First-principles data

formula; space group; case; expt.; method; remark; result
Fe3PdPtNi7 intermetallic; Pmmm, orthorhombic; -; -; DFT (PBEsol); -; mean atomic volume 11.5 Å3/atom
C10H8Cl2CuI2N2; P-1, triclinic; +0.5% uniaxial strain parallel to [100]; -; optB88-vdW; -; "reciprocal of the direction-averaged inverse hole effective mass 2.109 mₑ; max. atomic spin moment m_s 0.475 μ_B"
SiS2; I-42d; at 6 GPa; SiS2 (I-42d) at ambient pressure: volume 21.34 Å³/atom (diffraction); hybrid DFT (HSE06); -; mean atomic volume 19.2 Å3/atom
UPdZn; P-62m; -; -; DFT (PBEsol); not the ground state; "theoretical density 12.66 g/cc; average nearest-neighbor distance 2.673 Å; cell parameter a 6.523 Å; c lattice constant 4.376 Å; mean distance between the zinc site and the 12 closest atoms 2.915 Å"